Computed values

We ran DFT-LDA on Sn₂Ge₂STeSe₂ (space group No. 6) and found that its energy of formation is -0.26 eV/atom.
When Cu3Al3SeS5 (space group P31m) is calculated with SevenNet-0 (machine-learned potential), the energy of formation is -0.68 eV/atom.
We ran mBEEF on BaHfN₂ (space group No. 122) and found that its energy of formation is -1.53 eV/atom.
We ran PET-MAD-S 1.6 (machine-learned potential) on KBiSeTe (space group No. 160) and found that its energy of formation is -0.83 eV/atom.
When CaLaZn4 (space group Imm2) is calculated with DFT (r2SCAN), the energy of formation is -0.36 eV/atom.
When TbRu2B2 (space group I4/mmm) is calculated with DFT (r2SCAN), the energy of formation is -0.53 eV/atom.
We ran WC on LiRbHgTe (space group No. 216) and found that its energy of formation is -0.56 eV/atom.
We ran hybrid DFT (HSE06) on Pd₂RhAl₃ (space group No. 164) (remark: doubtful: it includes the strain energy of another functional's geometry) and found that its energy of formation is -1.09 eV/atom.
We ran r²SCAN+rVV10+SOC on Hg₂Zn₃STe₄ (space group No. 160) and found that its energy of formation is -0.40 eV/atom.
When ZrAg₅ (space group No. 189) is calculated with PET-OMAD-S (machine-learned potential), the energy of formation is -0.04 eV/atom.
When Bi2SeS (space group R3m) is calculated with hybrid DFT (HSE06), the energy of formation is -0.08 eV/atom.
We ran WC on PbGe₇ (space group No. 121) and found that its energy of formation is 0.09 eV/atom.
We ran PET-MAD-S 1.6+D3(BJ) (machine-learned potential) on AgCuGa₂TeS₃ (space group No. 8) and found that its energy of formation is -0.58 eV/atom.
When YRhC₂ (space group No. 38) is calculated with OFR2, the energy of formation is -0.46 eV/atom.
We ran MACE-MPA-0 (machine-learned potential) on TbSBr (space group Pmmn) (remark: not the ground state; doubtful: it includes the strain energy of another functional's geometry) and found that its energy of formation is -2.10 eV/atom.
We ran DFT-LDA on cubic CaZrF₆ (space group No. 225) and found that its energy of formation is -4.05 eV/atom.
We ran RPA@r²SCAN on TaNb₂B₆ (space group No. 166) and found that its energy of formation is -0.71 eV/atom.
We ran hybrid DFT (HSE06) on γ-PbGe₄O₉ and found that its energy of formation is -1.62 eV/atom.
When In₄P₃As (space group No. 25) is calculated with AM05 (remark: doubtful: it includes the strain energy of another functional's geometry), the energy of formation is -0.21 eV/atom.
When CaCu2Au3 (space group P6/mmm) is calculated with PET-OMAD-S (machine-learned potential), the energy of formation is -0.33 eV/atom.
When IrPt2Ag (space group Pmmm) is calculated with DFT (r2SCAN), the energy of formation is 0.13 eV/atom.
We ran MS-PBEl on Ir4GeSi (space group P4/mmm) and found that its energy of formation is -0.19 eV/atom.
We ran r²SCAN+rVV10 on CoAs₂O₆ (space group No. 162) (remark: not the ground state) and found that its energy of formation is -1.38 eV/atom.
When YTa₃Al₈ (space group No. 160) is calculated with optB88-vdW, the energy of formation is -0.22 eV/atom.
When Cu₂Rh₃Al₅ (space group No. 123) is calculated with MACE-MPA-0 (machine-learned potential), the energy of formation is -0.74 eV/atom.
We ran PET-OMat-S (machine-learned potential) on NiNbAl2 (space group P4/mmm) and found that its energy of formation is -0.41 eV/atom.
When Na₂LiP (space group No. 194) is calculated with DFT (PBEsol), the energy of formation is -0.45 eV/atom.
When Hf₂VRh₉ (space group No. 164) is calculated with r²SCAN+SOC, the energy of formation is -0.65 eV/atom.
When In₄P₃Sb (space group No. 38) is calculated with SOGGA, the energy of formation is -0.08 eV/atom.
When Ba₂ZnIn (space group No. 225) is calculated with hybrid DFT (HSE06), the energy of formation is -0.30 eV/atom.
We ran MACE-MPA-0 (machine-learned potential) on SrZrO₃ (space group No. 167) and found that its energy of formation is -3.40 eV/atom. When SrZrO3 (orthorhombic perovskite, Pnma) is measured, the formation enthalpy is -1768 kJ/mol (powder, 298.15 K, emf third-law analysis combined with binary oxide data).
When Ti₆CSb₂ (space group No. 189) is calculated with r²SCAN+SOC, the energy of formation is -0.54 eV/atom.